When F3MgTl fluoroperovskite (at 4 gigapascals) is calculated with PBEsol, the total (electronic + ionic) dielectric constant is 14.2.
We ran PBEsol on CaNNbO2 (P4mm) and found that its total (electronic + ionic) dielectric constant is 23.2.
We ran r²SCAN+D3(BJ)-ATM on RbLiTeO4 (I-4) and found that its total (electronic + ionic) dielectric constant is 5.0.
When ordered K0.5Rb0.5BrF (I4mm) is calculated with r²SCAN, the total (electronic + ionic) dielectric constant is 7.8.
We ran PBEsol on M-type LuO4Ta (C2/c) ((001)-plane biaxial strain: -2.4%) and found that its total (electronic + ionic) dielectric constant is 18.8. Experiment gives unstrained LuO4Ta (M'-type fergusonite, P2/a, P2/c) a static permittivity of 16.2 (ceramic, 300 K, infrared reflectivity fit).
We ran r²SCAN+D3(BJ) on ordered Sr2Zn0.5Cd0.5PAs (Pm) (remark: doubtful) and found that its total (electronic + ionic) dielectric constant is 16.5.
When CsLiI2 (P4/nmm) (+1.5% uniaxial strain along [001]) is calculated with PBEsol, the total (electronic + ionic) dielectric constant is 8.3.
When BeCd3S4 (P-43m) (+1% (001) biaxial strain, out-of-plane dimension fixed) is calculated with BLYP+D3(BJ), the total (electronic + ionic) dielectric constant is 9.6.
We ran r²SCAN on beta-O7Si2Y2 (C2/m) and found that its total (electronic + ionic) dielectric constant is 8.7.
When CdZn3S4 (P-4m2) is calculated with r²SCAN, the total (electronic + ionic) dielectric constant is 8.8.
When RbLiBr2 (Immm) (at 6 GPa) is calculated with r²SCAN+D3(BJ)-ATM, the total (electronic + ionic) dielectric constant is 4.7.
When F5HfK (Immm) is calculated with r²SCAN, the total (electronic + ionic) dielectric constant is 7.6.
We ran PBEsol on Ge2PbTe3 (Cm) ((001)-plane biaxial strain: -2%) (remark: doubtful) and found that its total (electronic + ionic) dielectric constant is 150.5.
We ran r²SCAN on F6GeKLa (P3) and found that its total (electronic + ionic) dielectric constant is 10.6.
We ran PBEsol on Ca4Sn2SeS7 (Pm) (remark: doubtful) and found that its total (electronic + ionic) dielectric constant is 16.0.
We ran r²SCAN on FLaO3Te (P-1) (under uniaxial strain of +0.5% in the [100] direction) and found that its total (electronic + ionic) dielectric constant is 8.8.